Simulation summary

We ran GFN1-xTB (tight binding) on Ge3Si (Pmma) (-1.5% biaxial strain in the (010) plane) and found that its volume is 23.3 Å³/atom. When SrGeSn2O6 (Imm2) is calculated with MACE-MPA-0 (machine-learned potential), the volume is 14.0 Å³/atom. When Sb2S3 (Pnma) is measured, the volume is 24.25 Å³/atom (diffraction). When antimony sulfide (Pmn21) is calculated with r²SCAN+D3(BJ), the volume is 29.4 Å³/atom. We ran DFT (LDA) on NaKRbP (F-43m) and found that its volume is 25.9 Å³/atom. When ordered Li3Sb0.5As0.5 (P4/mmm) is calculated with DFT-PBEsol, the volume is 15.6 Å³/atom. When K2HOCl (P21/m) (uniaxially strained by -1% along [001]) is calculated with PBEsol+D3, the volume is 19.8 Å³/atom. We ran AM05 on Pt5Fe (Cmmm) and found that its volume is 14.4 Å³/atom. We ran DFT-PBEsol on Ca2Ba2P2O (I4/mmm) and found that its volume is 24.9 Å³/atom. We ran DFT-r2SCAN on CuAl3 (P-3m1) and found that its volume is 14.6 Å³/atom. We ran DFT (LDA) on Sc2ZnTiO6 (R-3) and found that its volume is 10.8 Å³/atom. When SrHfO3 (Cmcm) (-1.5% biaxial strain in the (010) plane) is calculated with DFT-PBEsol, the volume is 13.3 Å³/atom. We ran DFT-r2SCAN on LiAu (P213) and found that its volume is 15.3 Å³/atom. We ran DFT-PBEsol on InV2 (I4/mmm) and found that its volume is 15.5 Å³/atom. Measurements on unstrained AgAlO2 (P63/mmc) find a volume of 11.09 Å³/atom (diffraction). When delafossite silver aluminum oxide (R-3m) (-0.8% isotropic strain within the (0001) plane) is calculated with rVV10, the volume is 11.3 Å³/atom. We ran DFT-r2SCAN on Al2GaN3 (P-3m1) (under 4 GPa pressure) and found that its volume is 8.5 Å³/atom. We ran MACE-MPA-0 (machine-learned potential) on SbAlPAs (Cc) and found that its volume is 23.8 Å³/atom.